Computed values

Calculations on Li3In3GeTe4Se4 in P-4 with r2SCAN+rVV10 yield a net magnetization of 0.00 Bohr magnetons per atom.
Calculations on Si2 Th3 in No. 127 with r²SCAN yield an average volume per atom of 25.7 Å3/atom. Measurements on it find a volume of 25.50 Å³/atom (diffraction).
With r2SCAN+rVV10, we obtain for Tc5Ge2As5 in P-4n2 a largest atomic magnetic moment of 0.50 μB, a magnetic polarization J of 0.12 T, a magnitude of the spin polarization at the Fermi level of 69 % and a ferromagnetic stabilization energy relative to the lowest competing magnetic order of 7 meV per magnetic atom.
Calculations on Ca1 H1 Na1 O1 in No. 8 with HSE yield a calculated lowest direct bandgap of 5.03 eV.
Calculations on La2 Ni2 Se1 in No. 166 with r²SCAN yield a formation enthalpy of -1.06 eV atom⁻¹.
Calculations on Al1 As2 Cs2 Li1 in No. 59 with r2SCAN+rVV10 yield a compression modulus of 27 GPa.
Calculations on N2 Th1 Ti1(012) in No. 62 with r²SCAN yield an E_vac − EF of 2.86 eV.
Calculations on the (111) surface of Ni21B20 in C2/m (no spin) with r²SCAN yield an E_surf of 1.62 J m-2.
With r2SCAN+rVV10, we obtain for Zn5Ga10Se12S8 in I-42m a G of 30 GPa and a modulus of elasticity of 76 GPa.
With r²SCAN, we obtain for Ca3 Mg5 S8 in No. 166 a net magnetization of 0.00 Bohr magnetons per atom.
Calculations on a neutral S vacancy in Ca4 Na1 S4 Si1 in No. 50 (S-rich) with r²SCAN yield a defect formation enthalpy ΔHf of 5.12 eV.
With HSE, we obtain for Sr2[B(OH)4](PO4) in I-4 a Nv*K* (electrons, HSE06) of 1, a smallest principal electron effective mass (HSE06) of 0.47 m0, a HSE06 electron effective mass along the heaviest direction of 0.56 m0, a smallest HSE06-calculated vertical energy difference between the electron band and the next band near the CB edge of 0.81 eV, an assured Nv*K* for electrons (HSE06) of 1 and an assured HSE06 electron DOS effective mass of 0.49 m0.